- Li3FeO4 in I-43m: r2SCAN+U density 3.56 g cm⁻³, formation energy with respect to competing phases 15 meV per atom
- MgSb2 in Immm: r2SCAN+rVV10 shear modulus G 27 GPa, modulus of elasticity 71 GPa
- V3GaO9 in C2/c: DFT-HSE06 calculated energy gap 3.95 eV
- MgCu2SiTe4 in Pc: HSE06 with spin-orbit coupling calculated energy gap 1.18 eV
- LaWB4 in Pbam: DFT-r2SCAN volume 11.6 Å^3/atom
- SrZrSe3 in Pnma: DFT-r2SCAN compression modulus 62 GPa
- Al2BaSe4 in Cccm: r2SCAN+rVV10 formation energy per atom -1.52 eV/atom
- CNS2F5 in P-1: r2SCAN+rVV10 shear modulus G 6 GPa, modulus of elasticity 16 GPa
- Ag2HgSiTeSe3 in Cm: the study of doping limits (r2SCAN+rVV10, against HSE06's band edges) n-type doping limit below the conduction band minimum 0.26 eV, p-type pinning level E_pin − E_VBM 0.17 eV, min(n-type doping limit below CBM, p-type doping limit above VBM) 0.17 eV
- SrAl2O7B2 in P2_1/m: DFT-r2SCAN formation energy per atom -3.00 eV/atom
- Nb2Mn2FeSi in C2/m: DFT-r2SCAN compression modulus 187 GPa
- AlPtSi in F-43m: DFT-PBEsol compression modulus 161 GPa
- BeGeSi2As2 in Cmc21: DFT-r2SCAN net magnetic moment μ 0.00 μB/atom
- CuRu in P4/nmm: DFT-r2SCAN net magnetic moment μ 0.00 μB/atom
- quartz-type GeO2: DFT-HSE06 calculated direct band gap 5.58 eV, density 4.11 g cm⁻³, formation energy with respect to competing phases 11 meV per atom [experiment: band gap 6.6 eV (hexagonal, quartz type), density 4.228 g/cm³ (hexagonal, α-quartz type)]
- Cs2TaO2ClF4 in Cmc2_1: r2SCAN+rVV10 volume 21.2 Å^3/atom
- Zr3ScC3Br2 in P2_1/m: DFT-r2SCAN compression modulus 58 GPa
- Ga3AsS3 in Cm: r2SCAN+rVV10 shear modulus G 34 GPa, modulus of elasticity 84 GPa
- GeSe in Pnma: DFT (LDA) compression modulus 34 GPa
- BaSe3S4 in P3: r2SCAN+rVV10 largest {hkl} Wulff area fraction 80 %, energy of formation of a 5 nm nanocrystal -0.525 eV/atom
- Li3Ga2N3 in R-3m: DFT-HSE06 volume 10.6 Å^3/atom
- RbSc2Hf4TiN8 in R-3m: DFT-r2SCAN compression modulus 194 GPa
- WS2 in R3m, (0001) surface: r2SCAN+rVV10 semi-local DFT electron affinity (EA) 4.12 eV, semilocal IP 5.03 eV [experiment: WS2 (R3m): ionisation energy 5.74 eV (film, 1 layer)]
- ordered Ta4Se0.5S0.5 in C2/m: DFT-r2SCAN density 14.16 g cm⁻³, formation energy with respect to competing phases 78 meV per atom, cohesive energy 7.22 eV/atom, Fermi-level density of states 0.72 per eV per atom